- MnThSi2 [Cmcm]: r²SCAN magnetic moment 0.0 μB per atom
- SrCu2GeS4 [P3121]: r²SCAN (remark: no self-trapped carrier was found) self-trapping energy for holes 0.00 eV
- AlMnFe2 [I4/mmm], (112) face: r²SCAN surface energy σ 1.9 J/m2
- Cr2C [Pnnm]: GGA-PBEsol crystallographic density Dx 6.76 g/cc, energy above the convex hull of competing phases 22 meV per atom, density of states at the Fermi level 0.87 per eV per atom
- AgSbTe2 [R-3m], (10-14) face: the study of adsorption in BEEF-vdW (on RPBE's structures) BEEF-vdW ensemble uncertainty in the O adsorption energy 0.20 eV
- Y2Cu3Si [P21/m]: r²SCAN theoretical band gap 0.0 eV
- AgHoSe2 [P212121]: r²SCAN+rVV10 shear elastic modulus 26 GPa, modulus of elasticity in tension 68 GPa
- ZrGe [Cmcm]: r²SCAN magnetic moment 0.0 μB per atom
- Cd5TeS4 [I-4m2], neutral Vac_S: r²SCAN M_tot(with vacancy) − M_tot(pristine) 0.00 μ_B
- LiIrGa2 [Fm-3m], (110) surface: r²SCAN surface energy σ 1.1 J/m2
- Magnéli phase V4O7, (120) face: r²SCAN+U energy change upon H2O adsorption on a metal or metalloid ion -1.59 eV, energy change upon NH3 adsorption on a metal or metalloid ion -1.69 eV, cation-site adsorption energy of H2O relative to that of NH3 0.11 eV
- YEu2 [I4/mmm]: r²SCAN+rVV10 largest local moment 7.25 μ_B, μ0M 0.00 T, abs((N_↑ − N_↓)/(N_↑ + N_↓)) at EF 0.00 %, FM stabilisation energy against the most favourable competing order -57 meV per magnetic atom
- ScBi3S6 [R-3], Sc-site vanadium: r²SCAN, against HSE06's band edges donor energy level below the bottom of the conduction band 1.63 eV, energy of the defect's acceptor level (E_VBM = 0) 1.63 eV, trap depth of the deepest defect level, relative to the nearest band edge 0.81 eV
- Pb7AuCu8Ho8 [Fmm2]: r²SCAN (remark: 4f moments left out) magnetic moment 0.0 μB per atom
- Co2GdSi2 [I4/mmm], (001) face: r²SCAN surface energy σ 1.8 J/m2
- MgK2Te2 [Ibam]: r²SCAN+rVV10 theoretical band gap 3.0 eV
- Eu2Ge [Pnma], (001) surface: r²SCAN r2SCAN molecular adsorption energy of NH3 -0.70 eV
- Sr3MoN4 [C2/c]: r²SCAN volume per atom 19 Å³/atom; vs measured: volume = 18.70 Å³/atom (293 K, diffraction)
- InAuZr [P-62m]: r²SCAN+rVV10 E_form -0.5 eV atom⁻¹
- RuZr5Sb2 [I4/mcm], S_i: r²SCAN binding energy Eb of one inserted S atom 1.34 eV, relaxation volume of one S interstitial 28.1 Å3, Δμ_tot of the cell upon incorporation of a single S atom 0.00 μ_B
- YScO4 [Cm]: r²SCAN volume per atom 12 Å³/atom
- LaRh3Si2 [Imma]: r²SCAN magnetic moment 0.0 μB per atom
- Rh5Sr6O15 [R32]: r²SCAN largest local moment 0.49 μ_B, μ0M 0.00 T, FM stabilisation energy against the most favourable competing order -9 meV per magnetic atom
- CuSc35Sb18P18 [P3m1]: r²SCAN shear elastic modulus 47 GPa, modulus of elasticity in tension 118 GPa
- In2NiO4 [Imma]: HSE06 largest local moment 1.72 μ_B, μ0M 0.00 T, FM stabilisation energy against the most favourable competing order -4 meV per magnetic atom
- ScP3O9 [P-1]: r²SCAN compression modulus 21 GPa
- Ge3Si13 [P1]: HSE06 theoretical band gap 1.1 eV
- rankinite (Ca3Si2O7), Ga_Si: the study of a defect in HSE06 (with r²SCAN's lattice and size correction) HSE06 donor charge transition level below the conduction band minimum 5.08 eV, HSE06 defect acceptor level above the VBM 1.19 eV, HSE06 trap depth of the deepest defect level, relative to the nearest band edge 1.19 eV
- MgPd2In3 [Cmcm]: r²SCAN crystallographic density Dx 7.76 g/cc, energy above the convex hull of competing phases 18 meV per atom, cohesive energy 3.36 eV atom⁻¹, density of states at the Fermi level 0.22 per eV per atom
- La2CuO4 [Cmce], (100) surface: r²SCAN surface energy σ 1.0 J/m2
- Sc3S4 [P63/m]: r²SCAN E_form -2.1 eV atom⁻¹
- alpha-AlF3 [R-3c], no spin: r²SCAN crystallographic density Dx 3.24 g/cc, cohesive energy 5.43 eV atom⁻¹; vs measured: AlF3 (R-3c): density = 3.07 g/cm³ (288 to 298 K), cohesive energy = 5.35 eV per atom (heats of formation)